Simulation summary

With DD-RSH-CAM with spin-orbit coupling, we obtain for CdBeGe2As4 in I-4 a calculated difference between the lowest direct and fundamental band gaps (E_dir − Eg) in DD-RSH-CAM of 0.12 eV.

Calculations on BiAg3La2Ca3F18 in P3 with PBE0 yield a crystallographic density Dx of 5.64 g/cm³ and a decomposition energy (negative if stable) of 4 meV atom⁻¹.

Calculations on a (110)-oriented surface of CoN in F-43m (spin-paired calculation) with r²SCAN yield a WF of 5.09 eV.

With r2SCAN+rVV10, we obtain for Hg4Cs3 in C2/m a formation energy from the elements of -0.25 eV/atom.

With r2SCAN, against HSE06's band edges, we obtain for interstitial lithium in K2NiF4-type Ca2SiO4 in I4/mmm a donor level below the CBM of 0.33 eV and a depth of the defect's deepest level from the nearer band edge of 0.33 eV.

With r²SCAN, we obtain for a neutral vacancy on the carbon sublattice in VTa2C3 in C2/m (μ_C at the C-rich limit) a formation energy of 0.14 eV.

With a hybrid's calculation of manganese's light (HSE06 ΔSCF on r2SCAN+U's structure, scaled to measurement), we obtain for ZrCa2O4 in Pbca an emission energy Eem of Mn²⁺ of 2.058 eV.

Calculations on Ni5AsTe2 in I4/mmm with r2SCAN+rVV10 yield a B0 of 44 GPa.

Calculations on Zn4NdLi2 in I4/mmm with r2SCAN+rVV10 yield a G of 26 GPa and a Young's modulus E of 68 GPa.

Calculations on a (100)-oriented surface of Ir5CoMg2B2 in P4/mbm with RPBE yield a sulfur adsorption energy calculated with the RPBE functional of -2.38 eV.

With r2SCAN+U+rVV10, we obtain for Ni4BaO8 in R-3m a G of 46 GPa and a Young's modulus E of 120 GPa.

With r2SCAN+rVV10, we obtain for GaY6Te2S3 in C2/m a formation energy from the elements of -1.80 eV/atom.

With r²SCAN, we obtain for the (111) surface of Zn8Ge4Si4P15N in P1 a surface formation energy of 0.94 J m⁻².

Calculations on Ag3AsSe3 in R3c with HSE yield a calculated lowest direct bandgap of 1.79 eV.

Calculations on TiZrPb2O6 in I4mm with r²SCAN yield an average surface energy γ_avg of the Wulff particle of 0.895 J m⁻² and a degree of elongation of the equilibrium particle shape of 1.

With HSE, we obtain for Cd4HgSe5 in R3m a valence band complexity factor Nv*K* from HSE06 of 1.2, a mh* in the lightest direction (HSE06) of 0.45 m₀, a HSE06 hole effective mass along the heaviest direction of 7.94 m₀, a smallest HSE06 direct gap between the top two valence bands near the band edge of 0.08 eV, an assured valence-band Fermi surface complexity factor Nv*K* from HSE06 of 1.2 and an assured DOS mass md* for holes from HSE06 of 0.73 m₀.